Crystal & Space group & Case & Method & Remark & Bulk modulus K [GPa] & experimental value \\
\hline
SrPtGa & P-6m2 & - & DFT (PBEsol) & - & 66 & - \\
Ca6HfSe8 & #225 & - & DFT (PBEsol) & - & 46 & - \\
Ba4TeO3 & Pm-3m & - & DFT (PBEsol) & - & 49 & - \\
SrCa2P2 & #164 & - & DFT (PBEsol) & - & 44 & - \\
CsScO2 & #129 & - & PET-OMAD-S (machine-learned potential) & - & 38 & - \\
YGaN2 & #115 & - & DFT (PBEsol) & - & 138 & - \\
CaAl2La & Fm-3m & - & BLYP & - & 38 & - \\
WMo2Al & #131 & - & PET-OMAD-S (machine-learned potential) & - & 235 & - \\
SrLiSb & P-6m2 & - & HISS+SOC & - & 34 & - \\
Ga2Al5As5P2 & #160 & - & DFT (PBEsol) & - & 75 & - \\
GaB2P2Sb & P3m1 & - & SevenNet-l3i5 (machine-learned potential) & - & 88 & - \\
Hg4AsP7 & #1 & - & PET-OMat-S (machine-learned potential) & - & 51 & - \\
CsSnAlF6 & #1 & - & DFT (PBEsol) & - & 21 & - \\
HgP2 & #33 & - & PET-OMAD-S (machine-learned potential) & - & 62 & - \\
Mo2AuC & #160 & - & PET-OMAD-S (machine-learned potential) & - & 223 & - \\
Mg3AlB8 & #191 & - & PET-OMAD-S (machine-learned potential) & - & 157 & - \\
WAlO4 & #12 & - & PET-OMAD-S (machine-learned potential) & - & 245 & - \\
δ′-NbN & - & at a pressure of 2.5 GPa & r2SCAN meta-GGA & - & 345 & NbN (hexagonal epsilon-NbN, P63/mmc) at ambient pressure: bulk modulus 360 GPa (powder, synchrotron XRD in diamond-anvil cell) \\
ZnRh2Pt & I4/mmm & - & MACE-MPA-0 (machine-learned potential) & - & 215 & - \\
In2Ga2PSb3 & #156 & - & PET-MAD-S 1.6 (machine-learned potential) & - & 48 & - \\
NbMo5 & #65 & - & HSE06 hybrid DFT & - & 270 & - \\
InAuSb2 & Cmmm & - & PET-OMAD-S (machine-learned potential) & - & 51 & - \\
Cr3WSb8 & #89 & - & DFT (PBEsol) & - & 95 & - \\
Ba2AlBiO6 & #225 & - & DFT (PBEsol) & - & 141 & - \\
pyrite-type MgSe2 & Pa-3 & - & DFT (PBEsol) & - & 55 & - \\
Nb3C & #71 & - & SevenNet-0 (machine-learned potential) & doubtful: the cell is unstable against strain in DFT & 182 & - \\
La4Y2O9 & #164 & - & DFT (PBEsol) & - & 131 & - \\
Sn2PbSi & #187 & - & DFT-LDA & - & 50 & - \\
NiSb2 & #225 & - & DFT (PBEsol) & - & 98 & - \\
CsIrSe2 & #194 & - & optB88-vdW & - & 59 & - \\
SrB2Te4 & Cccm & - & PET-OMAD-S+D3(BJ) (machine-learned potential) & - & 37 & - \\
CsCaSbCl6 & #149 & - & DFT (PBEsol) & - & 13 & - \\